First-principles data

1. monoclinic TiSn₆F₁₆ (C2/c): r²SCAN+rVV10 minimum optical phonon frequency at q = 0 14 1/cm, highest Γ-point phonon frequency including LO–TO splitting 615 1/cm, lowest principal value of static εr 16.48
2. Pt2Cu2Zn (I4/mmm): r2SCAN crystallographic density Dx 14.56 g/cm3, cohesion energy 4.46 eV atom⁻¹, DOS at EF 0.289 per eV per atom
3. cubic CaPdBi (F4̄3m): linear response in PBEsol total EPC strength 0.45
4. trigonal K₂Ge(IO₃)₆ (P3): r2SCAN static dielectric constant 6.1
5. A15 V₃Rh: r2SCAN cell volume per atom 13.4 Å^3/atom [expt.: volume 13.54 Å³/atom (diffraction)]
6. orthorhombic TaRhP (Pnma): r²SCAN, for the best-conducting or the mean polarisation lowest plasmon excitation energy (polarization-averaged or polarized along the best-conducting direction) 23.89 eV
7. YZnPO (P4/nmm), temperature: 300: Boltzmann equation in PET-MAD, on a structure that the potential relaxed and DFT didn't mean LTC at room temperature (phonon Boltzmann equation, machine-learned force field) 8.72 W/(m K), isotropic average of κl at room temperature in the absence of isotopic disorder (MLFF-based Boltzmann transport calculation) 8.85 W/(m K), MLIP-predicted mean relative line width of the phonon modes at room temperature from the Peierls-Boltzmann equation 1.8 %, coherence (tunnelling) conductivity normalised to total κL at room temperature (BTE, MLIP force constants) 1 %, four-phonon scattering fraction for heat-carrying phonons at room temperature (BTE, MLIP) 6 %, κ-weighted median phonon MFP (MLIP, BTE, 300 K) 23.2 nm
8. hexagonal TaSb (P6̄m2): PBEsol enthalpy of formation 0.00 eV atom⁻¹
9. orthorhombic SrAg₂Tl (Imma): r2SCAN cell volume per atom 26.1 Å^3/atom
10. orthorhombic NbNS (Pmmn): r²SCAN+rVV10 (remark: without LO-TO splitting) ω_max(Γ) 684 1/cm
11. cubic SnS (tin monosulfide) (P2₁3): r2SCAN crystallographic density Dx 4.52 g/cm3, formation energy with respect to competing phases 38 meV atom⁻¹, cohesion energy 3.53 eV atom⁻¹ [expt.: SnS (Pnma): density 5.08 g/cm³ (288 to 298 K), cohesive energy 682 kJ/mol (heats of formation)]
12. rhombohedral RbP₃Te₂O₁₂ (R3̄c): r2SCAN calculated E_gap 4.05 eV
13. LaYRu4 (F-43m): r2SCAN cell volume per atom 18.3 Å^3/atom
14. CrB-type nickel monoboride: r²SCAN, from the optical spectrum ħω_p (Drude) 5.11 eV
15. KNaTm2Pb4 (P4/mmm): r2SCAN cell volume per atom 29.3 Å^3/atom
16. orthorhombic Li₃MgZn₂N₃ (Imm2): DD-r²SCANH with spin-orbit coupling Eg^dir − Eg (DD-r2SCANH) 0.00 eV
17. Ag3AsBr6 (R-3): r2SCAN crystallographic density Dx 5.35 g/cm3, formation energy with respect to competing phases 38 meV atom⁻¹, cohesion energy 2.38 eV atom⁻¹
18. tetragonal KCuH₂ (I4̄2d): r2SCAN cell volume per atom 13.3 Å^3/atom
19. hexagonal Li₇Si₂ (P6̄m2): r2SCAN enthalpy of formation -0.23 eV atom⁻¹
20. trigonal Ag₅GaO₂(0001) (P3̄m1): learned potential, on a structure that it relaxed and DFT didn't E_ads(H) (MLIP relaxation and energy) 0.15 eV
21. monoclinic Na₃Sb₂Br₉ (C2): r2SCAN enthalpy of formation -1.11 eV atom⁻¹
22. rhombohedral Li₂NiAsH (R3m): r2SCAN crystallographic density Dx 3.78 g/cm3, cohesion energy 3.03 eV atom⁻¹, DOS at EF 0.418 per eV per atom
23. rhombohedral Ba₄Pd₃P₅ (R3): r2SCAN enthalpy of formation -1.02 eV atom⁻¹
24. rhombohedral K₂Ag₂BH₄ (R3m): r²SCAN+rVV10 magnetization M 0.00 μB/atom
25. tetragonal La₂Ni₂CuBi₄ (P4mm), non-spin-polarized: r²SCAN+rVV10 crystallographic density Dx 9.92 g/cm3, cohesion energy 4.12 eV atom⁻¹, DOS at EF 0.434 per eV per atom
26. monoclinic Zn₂Si₂O₃(BO₃)₂ (P2₁): r²SCAN+rVV10 cell volume per atom 12.7 Å^3/atom
27. ZrSe2S (P21/m): HSE06 calculated E_gap 1.28 eV
28. CuSeCN (P63mc): r²SCAN+D4 cell volume per atom 19.2 Å^3/atom
29. trigonal NaSbF₆ (sodium hexafluoroantimonate) (P312): PBEsol magnetization M 0.00 μB/atom
30. orthorhombic MgHg₂ZnS₄ (Pmn2₁): r2SCAN magnetization M 0.00 μB/atom
31. rhombohedral SrBi₂Po₄ (R3̄m): HSE06 with spin-orbit coupling HSE06+SOC band gap 0.00 eV, signed inversion gap at the HSE06 level (positive if normal, negative if inverted) -0.66 eV, topological bandgap Eg,topo (HSE06) 0.00 eV
32. CaCd2P2 (P-3m1): r²SCAN, of the electrons alone, at long wavelengths birefringence δ 0.054, index of refraction (n) 3.144